In the lab, CdZn3O4 (alloy, P63mc) shows a band gap of 2.46 eV (film, near-band-edge luminescence). Calculations on CdZn3O4 (P21, monoclinic) with HSE06 hybrid DFT yield a calculated widest DOS gap near the Fermi level EF of 2.000 eV and a calculated energy of the lowest unoccupied state relative to the highest occupied state of 2.000 eV.